Simulation summary

Crystal & Space group & Case & Method & Result & lab value \\
\hline
cubic ZnO$_2$ & - & - & HSE06 & lattice parameter along the a axis 4.885 Å; volumetric mass density 5.548 g/cm^3; mean nearest-neighbour distance 1.670 Å; smallest first-neighbour distance of oxygen 1.451 Å; distance from O to its farthest first-shell neighbor 1.451 Å & a = 4.871 Å (cubic, X-ray diffraction), density 5.6 g/cm³ (cubic, X-ray density, Z = 4) \\
ordered MgSe$_{0.125}$S$_{0.125}$Te$_{0.75}$ & #6 & +2% axial strain in the [010] direction & HSE06 & lattice parameter along the a axis 7.197 Å; b-axis length 9.105 Å; lattice parameter c 7.654 Å; volumetric mass density 3.546 g/cm^3; mean nearest-neighbour distance 2.632 Å; smallest first-neighbour distance of selenium 2.585 Å & - \\
WMoSn & #139 & (001) plane strained biaxially by -0.5% & r²SCAN & lattice parameter along the a axis 3.180 Å; lattice parameter c 22.03 Å; volumetric mass density 11.88 g/cm^3; mean nearest-neighbour distance 2.733 Å; smallest first-neighbour distance of tungsten 2.672 Å; distance from W to its farthest first-shell neighbor 3.256 Å & - \\
Sc$_3$Pd & #71 & - & r²SCAN & lattice parameter along the a axis 3.438 Å; b-axis length 4.888 Å; lattice parameter c 10.04 Å; volumetric mass density 4.747 g/cm^3; mean nearest-neighbour distance 2.788 Å; mean Pd–neighbor distance (8 nearest neighbors) 2.855 Å & - \\
IrPt$_3$Rh$_4$ & #166 & at a pressure of 4.5 GPa & r²SCAN & lattice parameter along the a axis 5.433 Å; lattice parameter c 13.29 Å; volumetric mass density 17.44 g/cm^3; mean nearest-neighbour distance 2.714 Å; smallest first-neighbour distance of rhodium 2.714 Å; distance from Rh to its farthest first-shell neighbor 2.716 Å & - \\
ordered W$_{0.5}$Mo$_{0.5}$O$_3$ & #160 & at a pressure of 8 GPa & HSE06 & lattice parameter along the a axis 5.303 Å; lattice parameter c 13.11 Å; volumetric mass density 5.863 g/cm^3; mean nearest-neighbour distance 1.754 Å; smallest first-neighbour distance of tungsten 1.762 Å; distance from W to its farthest first-shell neighbor 1.762 Å & - \\
MgIr$_3$ & #44 & - & r²SCAN & lattice parameter along the a axis 2.749 Å; b-axis length 8.801 Å; lattice parameter c 4.757 Å; volumetric mass density 17.34 g/cm^3; mean nearest-neighbour distance 2.661 Å; smallest first-neighbour distance of iridium 2.653 Å & - \\
Al$_2$B$_3$N$_5$ & #44 & at a pressure of 3 GPa & r²SCAN & lattice parameter along the a axis 2.749 Å; b-axis length 13.68 Å; lattice parameter c 3.989 Å; volumetric mass density 3.464 g/cm^3; mean nearest-neighbour distance 1.633 Å; smallest first-neighbour distance of nitrogen 1.575 Å & - \\
La$_4$CuIn$_3$ & #25 & +0.5% axial strain in the [010] direction & r²SCAN & lattice parameter along the a axis 4.588 Å; b-axis length 4.820 Å; lattice parameter c 11.25 Å; volumetric mass density 6.430 g/cm^3; mean nearest-neighbour distance 2.989 Å; smallest first-neighbour distance of lanthanum 3.018 Å & - \\
Sr$_4$SnTe$_5$ & #139 & -1.5% axial strain in the [001] direction & r²SCAN & lattice parameter along the a axis 4.705 Å; lattice parameter c 32.82 Å; volumetric mass density 5.062 g/cm^3; mean nearest-neighbour distance 3.263 Å; smallest first-neighbour distance of tin 3.215 Å; distance from Sn to its farthest first-shell neighbor 3.327 Å & - \\
Mo2ReSSe5 & Cm & -1.6% biaxial strain in the (001) plane & r2SCAN+D3(BJ) & lattice parameter along the a axis 5.580 Å; b-axis length 9.637 Å; lattice parameter c 6.751 Å; volumetric mass density 7.646 g/cm^3; mean nearest-neighbour distance 2.449 Å; smallest first-neighbour distance of sulfur 2.356 Å & - \\
Y3LuB4 & Cm & +0.8% biaxial strain in the (001) plane & r²SCAN & lattice parameter along the a axis 7.122 Å; b-axis length 6.417 Å; lattice parameter c 6.617 Å; volumetric mass density 5.529 g/cm^3; mean nearest-neighbour distance 2.157 Å; smallest first-neighbour distance of yttrium 2.611 Å & - \\
ordered Sn$_{0.5}$Ge$_{0.5}$O$_2$ & #31 & - & r²SCAN & lattice parameter along the a axis 3.049 Å; b-axis length 9.204 Å; lattice parameter c 4.562 Å; volumetric mass density 6.625 g/cm^3; mean nearest-neighbour distance 1.933 Å & - \\
ordered GaAs$_{0.25}$Sb$_{0.75}$ & #121 & - & r²SCAN & lattice parameter along the a axis 6.019 Å; lattice parameter c 12.02 Å; volumetric mass density 5.485 g/cm^3; mean nearest-neighbour distance 2.546 Å & - \\
WNbS2Te2 & Cm & - & r2SCAN+rVV10 & lattice parameter along the a axis 5.945 Å; b-axis length 3.432 Å; lattice parameter c 13.44 Å; volumetric mass density 7.298 g/cm^3; mean nearest-neighbour distance 2.552 Å; mean Te–neighbor distance (3 nearest neighbors) 2.756 Å & - \\
pyrite-type MgO$_2$ & - & - & r²SCAN & lattice parameter along the a axis 4.826 Å; volumetric mass density 3.327 g/cm^3; mean nearest-neighbour distance 1.689 Å; ⟨d$_{NN}$⟩ for O 1.497 Å & density 3.3 g/cm³; MgO2 (Pa-3): a = 4.839 Å (nanostructure, powder XRD matched to a JCPDF card) \\